Computed values

With DFT-PBEsol, we obtain for Al2PAs [R3m] an E_f of -0.50 eV per atom.
With DFT-r2SCAN, we obtain for TiIrRhAl [I-4m2] a mass density of 10.87 g/cm3, an average distance from each atom to its closest neighbor of 2.648 Å, a cell parameter a of 4.123 Å, a c of 6.649 Å and a mean distance between the aluminum site and the 12 closest atoms of 2.737 Å.
With r²SCAN+rVV10, we obtain for alpha-MoTe2 (+1% biaxial strain parallel to (0001)) (remark: doubtful: two programs disagree under rev-vdW-DF2) a c of 14.13 Å and an εzz (z normal to the (0001) plane) of -0.539 %. In the lab, unstrained MoTe2 (2H, P63/mmc) shows a = 3.53, c = 13.96 Å.
Calculations on Ti3Rh2CoAl3 [P-62m, no. 189] with MACE-MPA-0 (machine-learned potential) yield an elastic modulus C44 of 74.10 GPa, a Poisson's ratio (Hill) of 0.329, a polycrystalline longitudinal sound velocity of 6.297 km s⁻¹, an aggregate shear-wave velocity VS of 3.182 km s⁻¹ and a θD from elastic constants of 432.8 K.
Calculations on CsInS2 [C2/c] with DFT-PBEsol yield an E_f of -0.95 eV per atom.
With MS2, we obtain for MoIr3 [P63/mmc, no. 194] ((11-20) biaxial strain, ε∥ = +2.4%, ε⊥ = 0) a DOS within ~0.2 eV of EF of 0.632 states/eV per atom.
Calculations on NiAs-type AlAs [P63/mmc] (-2.4% biaxial strain in the (0001) plane) with DFT (LDA) yield a V/N of 17.1 Å3/atom. Experiment gives unstrained AlAs (F-43m) a volume of 22.67 Å³/atom (diffraction).
Calculations on BaSrCaSiCl2 [Imm2, no. 44] with DFT-HSE06 yield a mixing energy relative to Ba2SrSiCl2 and SrCa2SiCl2 in the Immm structure of 12.20 meV per atom.
Calculations on PtNi2Ge3 [P4/mmm, no. 123] with DFT-HSE06 yield an E_f of -0.09 eV per atom.
Calculations on YZrCu [P4/nmm, no. 129] with DFT-PBEsol yield a bulk modulus B0 of 79 GPa.
Calculations on Li2O [Pnma] (-0.8% uniaxial strain along [100]) with DFT (LDA) yield a computed min. direct gap of 5.891 eV.
With SCAN, we obtain for K2CdSiSe4 [I-42m, no. 121] (at the lattice parameters of K2CdSiTe4) a computed VBM–CBM gap of 2.26 eV.
With DFT (LDA), we obtain for BeCd2O3 [Imm2] (-0.8% biaxial strain in the (001) plane) a computed min. direct gap of 0.460 eV.
Calculations on ZrTaC [R3m, no. 160] with DFT (LDA) yield an E_f of -0.57 eV per atom.
With HSE03, we obtain for Ta3B4 [Immm] a V/N of 10.3 Å3/atom. In the lab, Ta3B4 (Immm) shows a volume of 10.30 Å³/atom (diffraction).
Calculations on VBiO5 [C2/c, no. 15] ((001) biaxial strain, ε∥ = +1.5%, ε⊥ = 0) with DFT-PBEsol (remark: doubtful) yield an average electronic part of the relative permittivity of 5.118 and a long-wavelength index of refraction (isotropic average) of 2.262.
Calculations on CsRbHOBr [Cm, no. 8] with DFT-r2SCAN (remark: without LO-TO splitting) yield a highest-frequency Γ mode without LO–TO splitting of 3790 cm^-1.
Calculations on LiNi2P2 [I4/mmm, no. 139] (+4.5% biaxial strain parallel to (001)) with PBEsol+DMFT yield a largest long-lived d-shell local moment in the paramagnetic state of 0.064 Bohr magnetons, a maximum short-time (τ = 0) d-shell moment of 0.995 Bohr magnetons and a quasiparticle mass enhancement 1/Z of 1.232.
With DFT-PBEsol, we obtain for BaSnF6 [Fm-3m, no. 225] (+0.8% biaxial strain parallel to (001)) a V/N of 23.7 Å3/atom.
Calculations on Y2Ni2GeSi [P-6m2, no. 187] with DFT (LDA) yield a DOS within ~0.2 eV of EF of 0.941 states/eV per atom, a polycrystalline shear modulus in the Voigt-Reuss-Hill approximation of 43.83 GPa, a Hill-averaged Young's modulus of 116.3 GPa, an elastic modulus C11 of 216.5 GPa, an elastic modulus C12 of 109.5 GPa and an elastic modulus C13 of 102.0 GPa.
Calculations on CdMn2ZrO6 [R3, no. 146] with MACE-MPA-0 (machine-learned potential) (remark: without LO-TO splitting) yield a highest-frequency Γ mode without LO–TO splitting of 576 cm^-1.
Calculations on InGa2AlSb4 [P-42m, no. 111] (+1% biaxial strain parallel to (001)) with DFT-HSE06 (remark: without LO-TO splitting) yield a highest-frequency Γ mode without LO–TO splitting of 308 cm^-1.
With PBEsol0, we obtain for stannite Cu2ZnGeSe4 [I-42m] (-2.4% uniaxial strain along [100]) a computed VBM–CBM gap of 1.54 eV. Experiment gives unstrained Cu2ZnGeSe4 (I-4) a band gap of 1.38 eV (powder, diffuse reflectance).
With mBEEF, we obtain for Mg3Cu3Ge [R-3m] a DOS within ~0.2 eV of EF of 0.321 states/eV per atom.
With DFT-PBEsol, we obtain for ordered Ge0.75Si0.25C [Pm, no. 6] a cell parameter a of 4.683 Å, a b lattice parameter of 2.828 Å, a c of 7.239 Å, a mass density of 5.094 g/cm3, an average distance from each atom to its closest neighbor of 1.763 Å and a conventional unit-cell parameter β of 91.84 deg.
Calculations on Sn2GePb5 [R3m, no. 160] with DFT-r2SCAN yield a lowest zone-center optical phonon frequency (negative if imaginary) of 16.36 cm^-1.
Calculations on Al2GaB2P5 [Cm, no. 8] (uniaxial strain ∥ [010]: +3%) with rSCAN yield a computed VBM–CBM gap of 0.95 eV.
Calculations on ZnMoN2 [P63/mmc] (-0.75% biaxial strain in the (10-10) plane) with HSE12s yield a computed min. direct gap of 2.444 eV.
Calculations on ordered Ge0.4375Si0.5625 [P3m1, no. 156] with DFT-HSE06 yield a computed VBM–CBM gap of 0.85 eV.
With TPSSh, we obtain for HfZrNiS4 [Cm, no. 8] a computed VBM–CBM gap of 0.64 eV.
With GLLB-SC, we obtain for MgTiRhGa [F-43m] a conduction-band effective mass of 1.10 m_0.
Calculations on FrK3F4 [Cmmm, no. 65] with DFT-PBEsol (remark: without LO-TO splitting) yield a highest-frequency Γ mode without LO–TO splitting of 272 cm^-1.